Within r2SCAN+rVV10, CdInSbTe in R3m is found to have a cell volume per atom of 35.1 A^3/atom.
LaMg₃N₃ in Pc was studied in r²SCAN, where its cell volume per atom equals 14.0 A^3/atom.
Within r2SCAN+rVV10, MgMnTa₂Se₆ in P1̄ is found to have a cell volume per atom of 21.9 A^3/atom.
LiZn₄AlSe₆ in P3 was studied in r2SCAN+rVV10, where its cell volume per atom equals 22.6 A^3/atom.
Within r2SCAN+rVV10, CuSc₂Te₂F₄ in Pmm2 is found to have a cell volume per atom of 20.4 A^3/atom.
Y₃NiHfN₅ in C2/m was studied in r²SCAN, where its cell volume per atom equals 12.8 A^3/atom.
HfF₄ in P2₁/c was studied in r2SCAN+rVV10, where its cell volume per atom equals 11.6 A^3/atom. Measurements on HfF4 (C2/c) find a volume of 11.89 Å³/atom (diffraction).
Within r2SCAN+U, SrNi2O4 in P-1 is found to have a cell volume per atom of 12.0 A^3/atom.
Within r2SCAN+rVV10, Sn₃SiO₅ in P2₁ is found to have a cell volume per atom of 16.1 A^3/atom.
Within r²SCAN, VCr2Cu in P4/nmm is found to have a cell volume per atom of 12.9 A^3/atom.
KBa₅Hf₄RuTcO₁₈ in P2/m was studied in r²SCAN, where its cell volume per atom equals 13.9 A^3/atom.
Within r2SCAN+rVV10, Y₂Zr₂O₂N₂I₃F in C2/m is found to have a cell volume per atom of 21.2 A^3/atom.
CoRh₂Sb₃ in Pnma (spin-restricted) was studied in r2SCAN+rVV10, where its cell volume per atom equals 17.7 A^3/atom.
Within r²SCAN, KNa₂Sc₂TiSe₆ in P1̄ is found to have a cell volume per atom of 23.4 A^3/atom.
Within r²SCAN, Zn3In2N4 in C2221 is found to have a cell volume per atom of 13.5 A^3/atom.
Within HSE, Cd4Zn7CoMo12O48 in C2 is found to have a cell volume per atom of 37.3 A^3/atom.
Within r2SCAN+U+rVV10, Fe₄SiCl₁₂F₄ in F4̄3m is found to have a cell volume per atom of 23.4 A^3/atom.
Within r2SCAN+rVV10, PtMoO5 in P21/c is found to have a cell volume per atom of 11.5 A^3/atom.
Within r2SCAN+U+rVV10, MoF4 in I4/mmm is found to have a cell volume per atom of 12.5 A^3/atom.
Within r²SCAN, YNbF₆ in Imm2 is found to have a cell volume per atom of 14.7 A^3/atom.
Within r2SCAN+rVV10, Co₂RuSb₄ in Pc is found to have a cell volume per atom of 19.1 A^3/atom.
GaAl4N5 in Cmc21 was studied in r²SCAN, where its cell volume per atom equals 10.6 A^3/atom.
Within r2SCAN+rVV10, Ge₃SiTe₅ in Pc is found to have a cell volume per atom of 29.4 A^3/atom.
GaMo3O6 in C2/m was studied in r²SCAN, where its cell volume per atom equals 13.9 A^3/atom.